Simulation summary

Calculations on TiCo4Ga [F-43m] with GGA-PBEsol (remark: without LO-TO splitting) yield an ω_max(Γ) of 417 cm^-1. Calculations on LaAgMgGa4 [P4/mmm] with HSE (remark: without LO-TO splitting) yield an ω_max(Γ) of 227 cm^-1. Calculations on Sr2CaMoO6 [No. 12] with r²SCAN (remark: without LO-TO splitting) yield an ω_max(Γ) of 798 cm^-1. With r²SCAN, we obtain for Cs2AuCl [No. 63] (remark: without LO-TO splitting) an ω_max(Γ) of 131 cm^-1. Calculations on NOIF4 [No. 108] (3 GPa) with PET-OMAD-S+D3(BJ) (machine-learned potential) (remark: without LO-TO splitting) yield an ω_max(Γ) of 2235 cm^-1. With GGA-PBEsol, we obtain for Y2FeZnO6 [No. 148] (at the lattice parameters of La2FeZnO6) (remark: without LO-TO splitting) an ω_max(Γ) of 625 cm^-1. With GGA-PBEsol, we obtain for MgBe2ZnSe4 [P-42m] (remark: without LO-TO splitting) an ω_max(Γ) of 510 cm^-1. With rigid-ion Morse (force field), we obtain for ZnSnO3 (zinc metastannate) [No. 12] (remark: without LO-TO splitting) an ω_max(Γ) of 786 cm^-1. Calculations on La2LuNi2 [Cmmm] with GGA-PBEsol (remark: without LO-TO splitting) yield an ω_max(Γ) of 169 cm^-1. Calculations on Mg2NiCu [No. 225] with DFT-LDA (remark: without LO-TO splitting) yield an ω_max(Γ) of 315 cm^-1. Calculations on AlB2-type chromium diboride [No. 191] ((11-20) biaxial strain, ε∥ = +2.25%, ε⊥ = 0) with HSE (remark: without LO-TO splitting) yield an ω_max(Γ) of 904 cm^-1. Calculations on PtPd2In [No. 123] with GGA-PBEsol (remark: without LO-TO splitting) yield an ω_max(Γ) of 200 cm^-1. Calculations on ordered NaMgAs0.5Sb0.5 [No. 99] with GGA-PBEsol (remark: without LO-TO splitting) yield an ω_max(Γ) of 292 cm^-1. Calculations on Ga5AlP4As2 [P3m1] (+2% uniaxial strain along [11-20], other dimensions held) with GGA-PBEsol (remark: without LO-TO splitting) yield an ω_max(Γ) of 448 cm^-1. With MACE-MPA-0 (machine-learned potential), we obtain for Cs2ZnF5 [No. 123] (+2% (001) biaxial strain) (remark: without LO-TO splitting) an ω_max(Γ) of 431 cm^-1. With r²SCAN, we obtain for RbO2Cl [No. 63] (at the lattice parameters of CsO2Cl) (remark: without LO-TO splitting) an ω_max(Γ) of 819 cm^-1. Calculations on ReAlPb [No. 129] with PET-OMAD-S (machine-learned potential) (remark: without LO-TO splitting) yield an ω_max(Γ) of 362 cm^-1. Calculations on Ga7AlN5As3 [P3m1] with GGA-PBEsol (remark: without LO-TO splitting) yield an ω_max(Γ) of 597 cm^-1. Calculations on CsTiO6Cl [No. 149] (+1.2% (0001) biaxial strain) with r²SCAN (remark: without LO-TO splitting) yield an ω_max(Γ) of 751 cm^-1. With r²SCAN, we obtain for CuNbO3 [C2/m] (+3% biaxial strain in the (100) plane, other dimensions held) (remark: without LO-TO splitting) an ω_max(Γ) of 865 cm^-1. Calculations on ordered Hf0.5Zr2.5Rh2Cu [No. 107] (+4.5% (110) biaxial strain) with GGA-PBEsol (remark: without LO-TO splitting) yield an ω_max(Γ) of 233 cm^-1. Calculations on In2Al5Sb4As3 [No. 160] with PET-OMAD-S+D3(BJ) (machine-learned potential) (remark: without LO-TO splitting) yield an ω_max(Γ) of 363 cm^-1. With PET-MAD-S 1.6 (machine-learned potential), we obtain for YSi (yttrium monosilicide) [No. 63] (at the lattice parameters of LuSi) (remark: without LO-TO splitting) an ω_max(Γ) of 375 cm^-1. With GGA-PBEsol, we obtain for Ca3Y [No. 221] (remark: without LO-TO splitting) an ω_max(Γ) of 180 cm^-1. Calculations on Zr4NiRu [No. 97] with HSE (remark: without LO-TO splitting) yield an ω_max(Γ) of 206 cm^-1. Calculations on Ni2PtPd [No. 123] with HSE (remark: without LO-TO splitting) yield an ω_max(Γ) of 236 cm^-1. Calculations on Li3TaO4 (lithium orthotantalate) [No. 12] ((001) biaxial strain, ε∥ = +2%, ε⊥ = 0) with GGA-PBEsol (remark: without LO-TO splitting) yield an ω_max(Γ) of 732 cm^-1. Calculations on CdO [Fm-3m] (-2.4% uniaxial strain along [001]) with PET-OMat-S (machine-learned potential) (remark: without LO-TO splitting) yield an ω_max(Γ) of 298 cm^-1. Measurements on unstrained CdO (rocksalt, Fm-3m) find a highest zone-centre phonon of 262 cm⁻¹ (infrared measurements). With PET-OMat-S (machine-learned potential), we obtain for Zr2MoSi6 [No. 21] (remark: without LO-TO splitting) an ω_max(Γ) of 383 cm^-1. With PET-OMat-S (machine-learned potential), we obtain for Zr3RuCd2 [No. 123] (at the lattice parameters of Ti3RuCd2) (remark: without LO-TO splitting) an ω_max(Γ) of 253 cm^-1. With r²SCAN, we obtain for LaNiCuGa [No. 160] (+3% axial strain along [1-100] at fixed cross-section) (remark: without LO-TO splitting) an ω_max(Γ) of 220 cm^-1. With r²SCAN, we obtain for SbB3O6 [C2] (remark: without LO-TO splitting) an ω_max(Γ) of 1466 cm^-1.